With r²SCAN, we obtain for Lu3Mg2CrS8 (R-3m) a maximum local magnetic moment of 2.84 μB, a saturation magnetization of 0.00 T and a magnetic energy difference ΔE = E_other − EFM (lowest-energy other order) of -5 meV per magnetic atom.
With r²SCAN, we obtain for Ba2MnZn2Sb2O2 (I4/mmm) (remark: the magnetic order is undecided) a maximum local magnetic moment of 4.09 μB, a saturation magnetization of 0.00 T, an absolute value of the spin polarization at EF of 0.0 % and a magnetic energy difference ΔE = E_other − EFM (lowest-energy other order) of -2.8 meV per magnetic atom.
Calculations on NiCrO3 (P-1) with r²SCAN+U yield a maximum local magnetic moment of 1.69 μB and a saturation magnetization of 0.00 T.
With r²SCAN+U, we obtain for Mg2FeO4 (C2/m) a maximum local magnetic moment of 3.25 μB, a saturation magnetization of 0.00 T and a magnetic energy difference ΔE = E_other − EFM (lowest-energy other order) of -65 meV per magnetic atom.
Calculations on NaHgF6 (I-4) with r²SCAN yield a maximum local magnetic moment of 0.31 μB, a saturation magnetization of 0.00 T and a magnetic energy difference ΔE = E_other − EFM (lowest-energy other order) of -1.9 meV per magnetic atom.
With r²SCAN+rVV10, we obtain for NpPtSn (F-43m) a maximum local magnetic moment of 3.48 μB, a saturation magnetization of 0.00 T, an absolute value of the spin polarization at EF of 0.0 % and a magnetic energy difference ΔE = E_other − EFM (lowest-energy other order) of -80.7 meV per magnetic atom.
Calculations on Ra3CuBeO5 (P2_1/m) with r²SCAN (remark: the magnetic order is undecided) yield a maximum local magnetic moment of 0.56 μB, a saturation magnetization of 0.06 T and a magnetic energy difference ΔE = E_other − EFM (lowest-energy other order) of 0.0 meV per magnetic atom.
With r²SCAN, we obtain for Ba4Fe3ZrO12 (Im-3) a maximum local magnetic moment of 3.04 μB, a saturation magnetization of 0.54 T and a magnetic energy difference ΔE = E_other − EFM (lowest-energy other order) of 9 meV per magnetic atom.
With r²SCAN+rVV10, we obtain for CaCrF5 (C2/c) a maximum local magnetic moment of 2.35 μB, a saturation magnetization of 0.00 T and a magnetic energy difference ΔE = E_other − EFM (lowest-energy other order) of -3 meV per magnetic atom.
With PBE, we obtain for FeCr2S4 (C2/m) a maximum local magnetic moment of 2.08 μB, a saturation magnetization of 0.00 T, an absolute value of the spin polarization at EF of 0.0 % and a magnetic energy difference ΔE = E_other − EFM (lowest-energy other order) of -161 meV per magnetic atom. Experiment gives FeCr2S4 (Fd-3m) an ordered moment of 4.2 μB (powder, for Fe, neutron diffraction). Experiment gives FeCr2S4 (spinel, Fd-3m) a saturation moment per atom of 0.214 μB.
With r²SCAN+U, we obtain for Ba2CeUO6 (C2/m) a maximum local magnetic moment of 0.94 μB, a saturation magnetization of 0.00 T and a magnetic energy difference ΔE = E_other − EFM (lowest-energy other order) of -3 meV per magnetic atom.
With r²SCAN, we obtain for Rb2FeF6 (I4/mmm) a maximum local magnetic moment of 3.13 μB and a saturation magnetization of 0.31 T.
Calculations on NaTcO(PO4) (Pna2_1) with r²SCAN yield a maximum local magnetic moment of 1.53 μB and a saturation magnetization of 0.00 T.
With r²SCAN+U, we obtain for RbCuCoF6 (Cc) a maximum local magnetic moment of 3.05 μB, a saturation magnetization of 0.00 T and a magnetic energy difference ΔE = E_other − EFM (lowest-energy other order) of -35.3 meV per magnetic atom.
Calculations on CrOsF8 (C2/m) with r²SCAN+U yield a maximum local magnetic moment of 2.21 μB, a saturation magnetization of 0.00 T and a magnetic energy difference ΔE = E_other − EFM (lowest-energy other order) of -37 meV per magnetic atom.
With r²SCAN, we obtain for cubic KCuF3 a maximum local magnetic moment of 0.77 μB, a saturation magnetization of 0.18 T, an absolute value of the spin polarization at EF of 100 % and a magnetic energy difference ΔE = E_other − EFM (lowest-energy other order) of 21 meV per magnetic atom. In experiments on KCuF3 (I4/mcm), the ordered moment is 0.49 μB (for Cu, neutron diffraction).
With r²SCAN+rVV10, we obtain for Mn2TaAs2F3 (Cm) a maximum local magnetic moment of 3.77 μB, a saturation magnetization of 0.00 T and a magnetic energy difference ΔE = E_other − EFM (lowest-energy other order) of -383.2 meV per magnetic atom.
Calculations on Os3Al (Fm-3m) with r²SCAN yield a maximum local magnetic moment of 0.92 μB, a saturation magnetization of 0.29 T, an absolute value of the spin polarization at EF of 29 % and a magnetic energy difference ΔE = E_other − EFM (lowest-energy other order) of 17 meV per magnetic atom.
Calculations on BaYCo2O5 (P4/mmm) with r²SCAN+U+rVV10 yield a maximum local magnetic moment of 2.22 μB, a saturation magnetization of 0.00 T, an absolute value of the spin polarization at EF of 0.0 % and a magnetic energy difference ΔE = E_other − EFM (lowest-energy other order) of -30 meV per magnetic atom.
With r²SCAN+rVV10, we obtain for Mo2ReO8 (C2/m) a maximum local magnetic moment of 0.99 μB, a saturation magnetization of 0.00 T and a magnetic energy difference ΔE = E_other − EFM (lowest-energy other order) of -183.9 meV per magnetic atom.
Calculations on Ag2Mn3Te4 (I-42m) with r²SCAN+rVV10 yield a maximum local magnetic moment of 4.30 μB, a saturation magnetization of 0.00 T and a magnetic energy difference ΔE = E_other − EFM (lowest-energy other order) of -210.8 meV per magnetic atom.
With r²SCAN+U, we obtain for Cs3CoO3(O2) (P-1) a maximum local magnetic moment of 2.84 μB, a saturation magnetization of 0.00 T and a magnetic energy difference ΔE = E_other − EFM (lowest-energy other order) of -153.1 meV per magnetic atom.
Calculations on U4TiC3 (R-3m) with r²SCAN (remark: the magnetic order is undecided) yield a maximum local magnetic moment of 0.49 μB, a saturation magnetization of 0.20 T, an absolute value of the spin polarization at EF of 42 % and a magnetic energy difference ΔE = E_other − EFM (lowest-energy other order) of 0.0 meV per magnetic atom.
Calculations on Yb3Pt4 (R-3) with r²SCAN yield a maximum local magnetic moment of 0.50 μB, a saturation magnetization of 0.13 T, an absolute value of the spin polarization at EF of 88 % and a magnetic energy difference ΔE = E_other − EFM (lowest-energy other order) of 2 meV per magnetic atom. Experiment gives it an ordered moment of 0.81 μB (for Yb, unsaturated, as the Néel temperature is 2.4 K, at 1.4 K, by neutron diffraction, on a powder).
Calculations on WFe4NiAl4 (R-3m) with r²SCAN yield a maximum local magnetic moment of 0.93 μB, a saturation magnetization of 0.00 T, an absolute value of the spin polarization at EF of 0.0 % and a magnetic energy difference ΔE = E_other − EFM (lowest-energy other order) of -9 meV per magnetic atom.
With r²SCAN+U, we obtain for Cs2AgNiF6 (C2/m) a maximum local magnetic moment of 1.74 μB, a saturation magnetization of 0.07 T and a magnetic energy difference ΔE = E_other − EFM (lowest-energy other order) of -6 meV per magnetic atom.
With r²SCAN, we obtain for LuMn2O5(OH) (Cm) a maximum local magnetic moment of 2.41 μB, a saturation magnetization of 0.00 T and a magnetic energy difference ΔE = E_other − EFM (lowest-energy other order) of -23 meV per magnetic atom.
With r²SCAN, we obtain for ZrVCo (Cmcm) a maximum local magnetic moment of 0.81 μB, a saturation magnetization of 0.00 T, an absolute value of the spin polarization at EF of 0.0 % and a magnetic energy difference ΔE = E_other − EFM (lowest-energy other order) of -22 meV per magnetic atom.
Calculations on 1T-TiCl2 with r²SCAN+rVV10 yield a maximum local magnetic moment of 1.40 μB and a saturation magnetization of 0.00 T.
With r²SCAN+rVV10, we obtain for Na2RuNbO6 (P2_1/c) a maximum local magnetic moment of 1.43 μB, a saturation magnetization of 0.00 T and a magnetic energy difference ΔE = E_other − EFM (lowest-energy other order) of -135 meV per magnetic atom.
Calculations on Ba2CoTaO6 (C2/m) with r²SCAN+U yield a maximum local magnetic moment of 3.02 μB, a saturation magnetization of 0.00 T and a magnetic energy difference ΔE = E_other − EFM (lowest-energy other order) of -2 meV per magnetic atom.
With r²SCAN, we obtain for GdPt2Si2 (I4/mmm) a maximum local magnetic moment of 7.10 μB, a saturation magnetization of 0.00 T, an absolute value of the spin polarization at EF of 0.0 % and a magnetic energy difference ΔE = E_other − EFM (lowest-energy other order) of -10 meV per magnetic atom.